Calculated properties

GeSi5C6 in P3m1, no. 156 by PBE+rVV10L (remark: doubtful: it includes the strain energy of another functional's geometry) -> enthalpy of formation -0.15 eV/atom
L10 NiFe in P4/mmm by MEAM (force field) -> atomic volume 11.5 A^3/atom; vs measured: volume 11.49 Å³/atom (diffraction)
In4BN3As2 in R3m, no. 160 by PET-MAD-S 1.6 (machine-learned potential) (remark: without LO-TO splitting) -> ω_max(Γ) 1268 cm⁻¹
Ag2NiSn in Pmmn, no. 59 by GGA-PBE -> electronic density of states near the Fermi level (within about 0.2 eV) 0.409 states/eV per atom
MgZnSc4O8 in F-43m, no. 216 by MS2 -> computed Eg^dir 4.015 eV
HfZr2O6 in I4/mmm by GGA-PBE -> computed Eg^dir 3.784 eV
HfZrSnO6 in P3m1, no. 156 by HSE -> computed band gap 3.77 eV
TiAg in P4/nmm by PET-OMat-S (machine-learned potential) -> lowest q = 0 optical phonon frequency ν_opt (minus sign if imaginary) 129.7 cm⁻¹